Sr2AgAl [P2_1/m, #11] / PET-OMat-S (machine-learned potential) (remark: doubtful: it relaxed to a cell whose proportions differ from the given one's by over 8%) / atomic volume 33.3 Å^3/atom
Ag4Al7 [C2/m, #12] / PET-OMAD-S (machine-learned potential) / atomic volume 16.2 Å^3/atom
RaI3Br [P1, #1] / r2SCAN / atomic volume 45.4 Å^3/atom
NbV5W4 [P4/mmm, #123] / PET-OMAD-S (machine-learned potential) / atomic volume 14.4 Å^3/atom
In2AlNAs2 [P3m1] / PET-MAD-S 1.6 (machine-learned potential) / atomic volume 22.0 Å^3/atom
dipotassium monoxide [P-3m1, #164] / r2SCAN (remark: doubtful: it relaxed to a cell whose proportions differ from the given one's by over 8%) / atomic volume 27.2 Å^3/atom; vs observed: K2O (Fm-3m): volume 22.22 Å³/atom (diffraction)
BaPbVO4 [Cmcm, #63] / r2SCAN / atomic volume 14.2 Å^3/atom
FePd8CuNi [Cm, #8] / EAM (force field) / atomic volume 14.0 Å^3/atom
CsC [Pnma, #62] / PBEsol / atomic volume 29.9 Å^3/atom
BaNaSeF [P4/nmm] / PET-MAD-S 1.6 (machine-learned potential) / atomic volume 24.4 Å^3/atom
Y2OS2 [P2_1/c, #14] / PBEsol / atomic volume 18.7 Å^3/atom; vs observed: volume 19.20 Å³/atom (293 K, diffraction)
MoW2Mn6Si3 [C2/m] / PET-OMat-S (machine-learned potential) / atomic volume 12.2 Å^3/atom